ScTlSnBr₆ [P312, trigonal], +1.5% axial strain in the [1-100] direction; PBEsol; volume 34.9 Å³/atom
Pt3In4 [R-3m]; PBEsol; lowest optical phonon at the zone centre (negative if imaginary) 36.78 cm⁻¹
InTe [Immm, orthorhombic]; PBEsol+D3; calculated band gap 0.00 eV [measured: InTe (I4/mcm): band gap 0.22 eV (polycrystal, optical absorption)]
MgCdInBi [Pmmm, orthorhombic]; SevenNet-0 (machine-learned potential); highest zone-centre vibration of the computed cell 137.7 cm⁻¹
CdCo2P2 [I4/mmm]; r2SCAN; volume 13.2 Å³/atom
CuInAlGa₃O₈ [R3m, rhombohedral]; HSE06 (remark: doubtful: it includes the strain energy of another functional's geometry); energy of mixing from CuInAl4O8 and CuInGa4O8 in the F-43m structure 3.664 meV/atom
Y₃Cu [P4/mmm, tetragonal]; r2SCAN; resistivity times mean free path, ρλ (in the basal plane) 10.29 10⁻¹⁶ Ω m²; resistivity times mean free path, ρλ (along c) 30.54 10⁻¹⁶ Ω m²
TiNb₄AlC₂ [P-6m2, hexagonal]; MACE-MPA-0 (machine-learned potential); volume 15.0 Å³/atom
Rh₃AgGa₂ [P4/mmm, tetragonal]; PBEsol; density of states within about 0.4 eV of the Fermi level 0.504 states/eV per atom; highest zone-centre vibration of the computed cell 258.2 cm⁻¹
Ir2Ni [P-3m1], +1% uniaxial strain along [11-20]; HSE06 (remark: without LO-TO splitting); highest zone-center phonon 262 cm-1
VSiSb [P4/nmm, tetragonal], in the NbSiSb lattice; HSE06; density of states within about 0.2 eV of the Fermi level 0.154 states/eV per atom
ordered MgS₀.₂Se₀.₈ [Immm, orthorhombic]; r2SCAN; volume 19.8 Å³/atom
YCuSnSe₂S [Cc, monoclinic]; PBEsol; density 5.723 g/cm³; mean distance to the nearest neighbour 2.485 Å; lattice constant a 3.947 Å; lattice constant b 13.03 Å; lattice constant c 10.40 Å; β of the conventional cell 90.00 °
ZnB₂GeO₆ [R-3, rhombohedral]; PBEsol; electron effective mass 0.61 m_e
GeSiC [P3m1, trigonal], -1% axial strain in the [0001] direction; r2SCAN+SOC; volume 14.0 Å³/atom
WPtHg [P4/nmm, tetragonal]; rev-vdW-DF2 (remark: doubtful: it includes the strain energy of another functional's geometry); formation energy -0.02 eV/atom